Calculated properties

## Sr4ZnCd [P4/nmm], on the lattice of Ba4ZnCd
DFT (r2SCAN) results
mean density of states in a window of roughly ±0.4 eV centred on EF: 0.882 states/eV per atom

## tetragonal CaO3Ti perovskite, +1.5% uniaxial strain along [110]
DFT (PBEsol) results
strain-induced change in total energy: 2.148 meV per atom
uniaxial tensile stress (negative in compression): 4.091 GPa

## As3BrCl14 [I4/m]
MACE-MPA-0+D3(BJ) (machine-learned potential) results
atomic volume: 28.5 Å3/atom

## OS3W6 [Amm2]
rVV10 results
atomic volume: 16.7 Å3/atom

## AuFe4Mo [F-43m], -2% biaxial strain in the (001) plane
TM results
remark: doubtful
total magnetic moment per atom: 1.06 μ_B/atom

## CrO4Sr [Pnma]
LAK results
remark: doubtful: it includes the strain energy of another functional's geometry
heat of formation: -2.50 eV atom⁻¹
experimental value: CrO4Sr (monoclinic, P21/c): formation enthalpy = -1435 kJ/mol

## AsB2Ga4N4P [Cm]
r2SCAN+D3(BJ)-ATM results
atomic volume: 11.8 Å3/atom

## SnVMoS6 [P3m1]
r2SCAN+rVV10 results
total magnetic moment per atom: 0.12 μ_B/atom

## BiCu5O5 [C2/m]
DFT-LDA results
remark: doubtful: it includes the strain energy of another functional's geometry
heat of formation: -0.61 eV atom⁻¹

## C18H12ClN3O3 [P-1], at 2 GPa
DSH results
theoretical direct band gap: 3.864 eV

## Bi8Te3 [R-3m]
DFT (r2SCAN) results
unit cell dimension a: 4.500 Å
lattice constant c: 68.05 Å
D_calc: 8.577 g/cm^3
average distance from each atom to its closest neighbor: 3.093 Å
minimum distance from Bi to its nearest neighbors: 3.060 Å
d_max from Bi to its first coordination shell: 3.280 Å

## CoPtY2 [P4/mmm]
hybrid DFT (HSE06) results
mean density of states in a window of roughly ±0.2 eV centred on EF: 0.398 states/eV per atom
spin polarization near the Fermi level: 28.74 %
G_Hill: 45.80 GPa
E_VRH: 117.4 GPa
c11: 152.9 GPa
c12: 66.38 GPa

## IrO6RbSb [P312], +5.4% shear strain between [11-20] and [0001]
hybrid DFT (HSE06) results
maximum atom-resolved spin moment: 1.563 μ_B

## Mn3Fe7Co2Pd2 [P4mm]
DFT (r2SCAN) results
remark: doubtful: it includes the strain energy of another functional's geometry
heat of formation: 0.18 eV atom⁻¹

## PTa [I41md], -0.8% uniaxial strain along [110]
OFR2 results
theoretical band-gap energy: 0.00 eV
experimental value: unstrained PTa (I41md): band gap = 0 eV (metallic, no gap)

## CN4Si2 [Aea2], +1% uniaxial strain along [010], other dimensions held
hybrid DFT (HSE06) results
average distance from each atom to its closest neighbor: 1.494 Å
minimum distance from N to its nearest neighbors: 1.202 Å
d_max from N to its first coordination shell: 1.735 Å

## Hf2Se7TeZr2 [Cm]
HSE06+D3(BJ) results
atomic volume: 24.4 Å3/atom

## AlInPSb [P3m1]
hybrid DFT (HSE06) results
remark: doubtful: it includes the strain energy of another functional's geometry
heat of formation: -0.24 eV atom⁻¹

## zinc-blende InP [F-43m], +2.25% shear strain between [001] and [110]
TASK results
me*: 0.11 mₑ
experimental value: unstrained InP (zincblende, F-43m): electron mass = 0.0765 m_e

## sphalerite SeZn
WC results
K0: 67 GPa
experimental value: bulk modulus = 59.5 GPa

## AuCuSn [I4/mmm], +2% biaxial strain in the (001) plane
v2-sregTM results
mean density of states in a window of roughly ±0.2 eV centred on EF: 0.319 states/eV per atom

## TeZn [P6422], -3.6% biaxial strain in the (11-20) plane
hybrid DFT (HSE06) results
theoretical band-gap energy: 1.18 eV
experimental value: unstrained TeZn (phase not stated): band gap = 2.25 eV (direct, mainly room-temperature values)

## N6S2TeTi6 [P-31m]
DFT (r2SCAN) results
K0: 163 GPa

## CdS6Zn5 [R3], +3% uniaxial strain along [11-20]
DFT (r2SCAN) results
atomic volume: 20.7 Å3/atom